Calculations on rhombohedral ZnAl2Ir2O7 (zinc aluminum iridium oxide) (R3m, No. 160) with DFT (r2SCAN) yield a net magnetic moment μ of 0.00 μ_B/atom.
Calculations on fourfold vacancy beside Al in HfO2 at Δμ(O) = −2.1 eV with hybrid DFT (HSE06) yield a first-electron trap depth of 1.69 eV, a relaxation energy E_rel of the first electron of 1.42 eV and an optical trap depth of the first electron of 3.11 eV.
With DFT (r2SCAN), we obtain for TiGeTe (P4/nmm) a net magnetic moment μ of 0.00 μ_B/atom.
With DFT (r2SCAN), we obtain for monoclinic Fe3AsP2 (P2_1/c, No. 14) a net magnetic moment μ of 0.00 μ_B/atom.
With DFT (r2SCAN), we obtain for the (100) surface of cubic AcTe (actinium telluride) (Fm-3m, No. 225) a γ_surf of 0.41 J m-2.
Calculations on the (111) surface of antiperovskite La3InN with r2SCAN+rVV10 yield a WF of 3.29 eV.
Calculations on monoclinic CsRb3Zn2O4 (cesium rubidium zinc oxide) (Cm, No. 8) with DFT-PBE yield a net magnetic moment μ of 0.00 μ_B/atom.
With r2SCAN+rVV10, we obtain for the (0001) surface of hexagonal CeAuSb (cerium gold antimonide) (P6_3/mmc, No. 194) a γ_surf of 1.10 J m-2.
Calculations on tetragonal Sr3Al2O5Cl2 (I4/mmm, No. 139) with r2SCAN+rVV10 yield a heat of formation of -3.22 eV atom⁻¹.
With DFT (r2SCAN), we obtain for monoclinic Na2LiYH6 (sodium lithium yttrium hydride) (P2_1/c, No. 14) a heat of formation of -0.31 eV atom⁻¹.
Calculations on cubic Li3AgCl4 (lithium silver chloride) (P-43m, No. 215) with DFT (r2SCAN) yield a net magnetic moment μ of 0.00 μ_B/atom.
With r2SCAN+rVV10, we obtain for trigonal Pb2SCl2 (P-3m1, No. 164) a calculated density of 6.02 g/cm³, an energy relative to competing phases of 65 meV per atom and an atomization energy per atom of 3.46 eV atom⁻¹.
Calculations on anti-CdCl2-type Cs2O (R-3m, No. 166) with hybrid DFT (HSE06) yield a computed E_gap of 2.27 eV. Experiment gives it a band gap of 2.0 eV (n-type).
Calculations on rhombohedral Ba2PI (R-3m, No. 166) with hybrid DFT (HSE06) yield a computed direct band gap of 1.92 eV.
Calculations on hexagonal close-packed Al with DFT (r2SCAN) yield a heat of formation of 0.04 eV atom⁻¹.
Calculations on tetragonal NaNbN2 (sodium niobium nitride) (I-42d, No. 122) with DFT (r2SCAN) yield a net magnetic moment μ of 0.00 μ_B/atom.
With hybrid DFT (HSE06), we obtain for rhombohedral RbNaLi4Sb2 (rubidium sodium lithium antimonide) (R-3m, No. 166) a computed direct band gap of 1.21 eV.
With r2SCAN+rVV10, we obtain for the (102) surface of chalcopyrite CuBS2 a γ_surf of 0.67 J m-2.
Calculations on Y2O2(CO3) (Cmcm) with DFT (r2SCAN) yield a hydrogenic donor binding energy of 192.99 meV, an a_B* of a hydrogen-like donor of 3.4 angstrom and an ε_static (point-charge screening) of 12.1.
Calculations on trigonal LaN (lanthanum nitride) (P3_121, No. 152) with DFT (r2SCAN) yield a volume per atom of 18.7 A^3/atom. In experiments on LaN (Fm-3m), the volume is 18.50 Å³/atom (diffraction).
With HSE (33% exchange) defect energies with mass action, we obtain for a solid solution of 10 mol% CdTe in ZnTe, As-doped at a level of 10^19.29 cm⁻³, after growth at 1000 °C with anion share 0.5 a log₁₀ of the valence-band hole concentration in cm⁻³ of 19.29, a log₁₀ of the concentration of compensating charges in cm⁻³ of 16.2 and a dopant supersaturation of -0.0298 eV.
With HSE (33% exact exchange) defect energies in mass action, we obtain for SnS, doped with 10^18.5 cm⁻³ Tl, grown at 300 °C with anion share 1 (remark: in holes, at the solubility limit) a log₁₀(doping limit/cm⁻³) of 18.93.
Calculations on vacancy-ordered double perovskite Cs2SnBr6 (Fm-3m, No. 225) with hybrid DFT (HSE06) yield a computed E_gap of 2.20 eV.
Calculations on GaAs, doped with 10^16.5 cm⁻³ Zn, grown at 800 °C with anion share 0.05 with VASP (PBEsol) yield a log₁₀ of the valence-band hole concentration in cm⁻³ of 17.18, a log₁₀ of the concentration of compensating charges in cm⁻³ of 12.37, a log₁₀ of the solute saturation concentration in cm⁻³ of 20.14 and a dopant supersaturation of -1.10 eV.
Calculations on Cu2O, doped with 10^15.1 cm⁻³ N, grown at 900 °C with anion share 0 with our DFT code (r2SCAN) (remark: in holes, at the solubility limit) yield a log₁₀(doping limit/cm⁻³) of 20.28.
Calculations on rhombohedral BiI3 (R-3) with r2SCAN+rVV10 yield a calculated density of 5.70 g/cm³, an energy relative to competing phases of -146 meV per atom and an atomization energy per atom of 2.24 eV atom⁻¹. Measurements on it find a density of 5.64 g/cm³ (293 K) and a cohesive energy of 1.62 eV per atom (heats of formation).
With HSE (33% exact exchange) defect energies in mass action, we obtain for a crystal of SnSe grown at anion share 1 and a temperature of 450 °C, with lithium doping of 10^19.6 per cm³ (remark: in holes, at the solubility limit) a log₁₀(doping limit/cm⁻³) of 19.11.
With the study of a defect in HSE06 (on r2SCAN+rVV10's structures), we obtain for interstitial H in K2Se2S (Cmc21) a donor level below the CBM (HSE06) of 1.20 eV, an acceptor transition level of the defect above the valence band maximum (HSE06) of 1.06 eV and a HSE06 ionization energy of the deepest defect level, measured from the nearer band edge of 0.74 eV.
Calculations on monoclinic Hf2Se (hafnium selenide) (C2/m, No. 12) with r2SCAN+rVV10 yield a volume per atom of 21.6 A^3/atom.
Calculations on tetragonal Ti-Ni-Pt compound TiNiPt2 (I4/mmm, No. 139) with DFT (r2SCAN) yield a net magnetic moment μ of 0.00 μ_B/atom.
Calculations on Ba2MgSn2 (Cmcm) with DFT (r2SCAN) yield a volume per atom of 36.0 A^3/atom.
Calculations on the H2N–Si–Si–NH2 surface dimer with DFT-PBE yield a combined strain and steric hindrance energy of 0.12 eV per dimer and an electron removal energy of 3.57 eV.